CoNiSi4 [R-3m], +2% biaxial strain parallel to (0001) | GFN1-xTB (tight binding) | volume per atom: 14.5 A^3/atom
LaB5C [P4mm] | MACE-MPA-0 (machine-learned potential) | bulk modulus B0: 213 GPa
wurtzite GaP [P63mc] | r2SCAN+SOC | calculated energy gap: 1.61 eV [experimental value: GaP (P63mc): band gap = 2.19 eV (nanostructure, film, 10 K, photoluminescence excitation)]
Li4BiH4 [I4/m] | PBEsol | formation energy from the elements: -0.18 eV/atom
Al4Se3S [P3m1] | PBE+D3(BJ) (remark: without LO-TO splitting) | ω_max(Γ): 471 cm-1
Nb2VSi6 [C222] | revPBE | volume per atom: 14.3 A^3/atom
Li4NbO4 [I4/m], -1.5% [100] uniaxial strain | PET-MAD-S 1.6 (machine-learned potential) | strain energy: 0.546 meV per atom | stress along the uniaxial loading direction (positive for tension): -1.034 GPa
TiMo3Ge8 [Pm], -2% [100] uniaxial strain | PET-OMAD-S (machine-learned potential) | volume per atom: 15.5 A^3/atom
MoReS2Se2, sheet, -0.8% biaxial strain in its plane | PBEsol (remark: doubtful) | work function Φ: 4.38 eV
Hf4Ti4Si5 [Cmmm] | MACE-MPA-0 (machine-learned potential) (remark: doubtful: it relaxed to a cell whose proportions differ from the given one's by over 8%) | volume per atom: 18.3 A^3/atom
LaYFe2O6 [P4/mmm] | PBE | volume per atom: 11.2 A^3/atom
Zr2CN [R-3m] | RPBE | calculated energy gap: 0.00 eV
Al3V3N8 [R-3m] | PET-MAD-S 1.6+D3(BJ) (machine-learned potential) (remark: without LO-TO splitting) | ω_max(Γ): 846 cm-1
NaCrS2 [P-3m1] | PBEsol+U | largest atomic spin magnetic moment: 2.897 Bohr magnetons [experimental value: NaCrS2 (R-3m): ordered moment = 2.48 μB (for Cr, powder neutron diffraction)]
KO3Br [R3m], -1% biaxial strain parallel to (0001) | GLLB-SC | hole conductivity effective mass (directional harmonic mean): 1.556 m_0
Na6Cl5Br [Cmmm] | LDA (remark: doubtful: it includes the strain energy of another functional's geometry) | formation energy from the elements: -1.92 eV/atom
HgCd3S2Se2 [P3m1], +1% biaxial strain parallel to (0001) | HSE06@PBE | calculated minimum vertical band gap: 1.125 eV
CsPbBr2Cl [P4/mmm], +1.6% biaxial strain in the (100) plane, other dimensions held | PBE | calculated minimum vertical band gap: 1.801 eV [experimental value: unstrained CsPbBr2Cl (alloy, Pnma): band gap = 2.59 eV]
Li8VO6 [R-3], +2.25% biaxial strain parallel to (0001) | PBE (remark: doubtful: the average over energy may be far from the value at the Fermi level itself, and can even change the other way) | density of electronic states g(E) within roughly 0.4 eV on either side of the Fermi level: 0.225 states/eV per atom
hcp Sn [P63/mmc] | PBEsol | density of electronic states g(E) within roughly 0.2 eV on either side of the Fermi level: 0.508 states/eV per atom | avg. Fermi velocity vF: 12.50 10⁵ m/s | ΔE vs. the cubic diamond phase: 5.87 meV per atom
Al3PAs2 [I-4m2], -1.5% [100] uniaxial strain | GW (G₀W₀@PBE) | calculated minimum vertical band gap: 2.435 eV
TaWNi6 [P-6m2], -1.6% biaxial strain parallel to (0001) | r2SCAN | strain perpendicular to the (0001) plane: 1.128 %
Ti2VS4Se2, two-dimensional structure | PBE (remark: doubtful) | work function Φ: 5.63 eV
ordered Ta0.5Nb0.5O2 [P21/c], biaxially strained by +3.6% in the (100) plane, cell otherwise fixed | r2SCAN (remark: doubtful) | strain energy: 53.37 meV per atom